Computed values

Compound & Symmetry & System & Method & Result & observed \\
\hline
orthorhombic InSb & Cmcm & at 2 GPa & r²SCAN & density of states within about 0.4 eV of the Fermi level 0.328 states/eV per atom & - \\
Pb6S5Se & C2/m & -1.6% uniaxial strain along [100] & PBEsol & volume 26.0 Å³ per atom & - \\
VPt2S6 & R-3 & spins alternating (10-10) planes & HSE06 & net moment 0.00 μB per atom & - \\
alpha-N & Pa$\bar{3}$ & - & r2SCAN+D3(BJ) & computed smallest direct gap 7.780 eV & N2 (Pa-3): optical gap 8.5 eV (film, 6 K, VUV absorption) \\